DFT results

formula, symmetry, system, expt., theory, remark, result
CdI₂, -, 2D form, -, PBEsol, -, CBM depth below vacuum 3.84 eV
GeSi₅, P3m1, "(0001) biaxial strain, ε = +2.25%", -, GFN1-xTB (tight binding), -, volume 23.1 Å^3/atom
Pb7Se6Te, C2/m, -, -, PBEsol, doubtful: the gap is so narrow that the bands may be inverted, average electron effective mass 0.10 mₑ
4H-Ag, -, +1.5% uniaxial strain parallel to [1-100], -, SCC-DFTB (tight binding), without LO-TO splitting, ω_max(Γ) 105 cm^-1
CsCu₃S₂, P-3m1, -1.5% uniaxial strain parallel to [1-100], -, PBE, doubtful, average electron effective mass 0.48 mₑ
ordered ZnSe₀.₅Te₀.₅, P3m1, -, -, PBE, -, density 5.273 g/cm3; avg. NN distance r_NN 2.536 angstrom; cell parameter a 4.212 angstrom; c 6.916 angstrom; mean bond length between the Zn site and its 4 nearest neighbours 2.586 angstrom
MnBi2Te4, -, "sheet, +1% biaxial strain in its plane", -, PBE, -, avg. NN distance r_NN 3.013 angstrom; vertical height h between the lowest and highest atoms 10.79 angstrom; shortest Mn–neighbor distance in the first coordination shell 2.948 angstrom; maximum first-shell bond length around manganese 2.948 angstrom
RbLiBi2O6, R3, -, -, MACE-MPA-0 (machine-learned potential), -, elastic constant C44 39.07 GPa; ν (Hill average) 0.228; longitudinal sound velocity v_l (polycrystalline) 4.036 km/s; shear sound speed (polycrystalline) 2.395 km/s; θ_D from the mean sound velocity 320.6 K
Ag₅CuIn₂, Pm, -, -, LDA, -, computed band-gap energy 0.00 eV
Pt8Ge3Si5, Pm, "+1% biaxial strain in the (001) plane, other dimensions held", -, PBEsol, -, average DOS within approximately ±0.4 eV of the Fermi level 0.259 states/eV per atom; strain energy 3.604 meV/atom; mean in-plane stress (negative in compression) 3.821 GPa
AlB₃N₄, Pm, -, -, GW (G0W0@PBE), -, computed band-gap energy 4.13 eV
ordered W₀.₈Mo₀.₂N, P-6m2, +0.5% uniaxial strain parallel to [0001], -, MACE-MPA-0 (machine-learned potential), -, strain energy 0.647 meV/atom; σ_uniaxial (tensile > 0) 4.164 GPa
LaNbO₄, P2₁, -, "LaNbO4 (monoclinic fergusonite, C2/c): band gap = 4.35 eV (powder, UV-vis diffuse reflectance)", r²SCAN, -, computed band-gap energy 3.77 eV
ordered Zr₀.₅Ti₀.₅C, Pmmn, -, -, PET-OMat-S (machine-learned potential), -, lowest zone-center optical phonon frequency (negative if imaginary) 186.1 cm^-1
K₂PbO₃, Cmcm, -, -, PBEsol, -, average electron effective mass 0.45 mₑ
ordered Ta₀.₅Nb₀.₅As₀.₅P₀.₅, Pmm2, "(001) biaxial strain, ε = -0.75%", -, r²SCAN, doubtful, average DOS within approximately ±0.2 eV of the Fermi level 0.104 states/eV per atom
rock-salt LiCl, Fm-3m, "under biaxial strain of +4.5% in the (110) plane, other dimensions fixed", -, PBE+D4, doubtful, hole effective mass (harmonic mean over directions) 1.194 mₑ
karrooite (MgTi2O5), Cmcm, -2% biaxial strain in the (100) plane, -, PBEsol, doubtful, hole effective mass (harmonic mean over directions) 0.984 mₑ
Pt₃In₂, P6₃/mmc, -0.75% uniaxial strain parallel to [0001], -, LAK, -, volume 19.9 Å^3/atom
hexagonal GaN, -, "(0001) biaxial strain, ε = +0.75%", -, PET-OMat-S (machine-learned potential), -, strain energy 1.707 meV/atom; mean in-plane stress (negative in compression) 3.063 GPa
Sr₂Pt₅Zn₅, Amm2, -, -, AM05, -, average DOS within approximately ±0.4 eV of the Fermi level 0.383 states/eV per atom
chalcopyrite CdGeAs₂, I-42d, "(001) biaxial strain, ε = +0.75%", -, MACE-MPA-0 (machine-learned potential), -, volume 26.4 Å^3/atom
R-Nb2O5, C2/m, +1.5% uniaxial strain along [010], "unstrained Nb2O5 (orthorhombic T-phase, Pbam): band gap = 3.42 eV (powder, UV-vis spectroscopy)", HSE06@PBE, -, computed minimum direct band gap 4.848 eV
RuNiSi₄, R-3m, -, -, MACE-MPA-0 (machine-learned potential), -, volume 14.4 Å^3/atom
2H-MoTe₂, -, +2.4% uniaxial strain parallel to [1-100], unstrained MoTe2 (P63/mmc): smallest direct gap = 1.03 eV (room-temperature photoluminescence), LDA, -, computed minimum direct band gap 1.020 eV
Sc₂InBN₄, P3m1, -, -, PBE, -, hole effective mass (harmonic mean over directions) 0.572 mₑ
SrInGe, Pnma, +1% uniaxial strain parallel to [100], -, MACE-MPA-0 (machine-learned potential), -, strain energy 0.422 meV/atom; σ_uniaxial (tensile > 0) 0.489 GPa
CaSnNP, R3m, -, -, PBE, -, formation energy -0.28 eV per atom
ZrCoNiSi₂, I-4m2, -, -, PET-OMat-S (machine-learned potential), without LO-TO splitting, ω_max(Γ) 483 cm^-1
TiAl, Cmmm, at the lattice parameters of MoAl, -, PBEsol, -, average DOS within approximately ±0.2 eV of the Fermi level 1.066 states/eV per atom
ordered W₀.₅Mo₀.₅Ru₃, P-6m2, -, -, PBE, -, cell parameter a 5.499 angstrom; c 4.361 angstrom; density 12.89 g/cm3; avg. NN distance r_NN 2.696 angstrom; shortest Mo–neighbor distance in the first coordination shell 2.695 angstrom; maximum first-shell bond length around molybdenum 2.749 angstrom
ordered Hf₀.₅Zr₀.₅S₂, -, "2D form, under an in-plane biaxial strain of +3%", -, MS2, -, CBM depth below vacuum 5.04 eV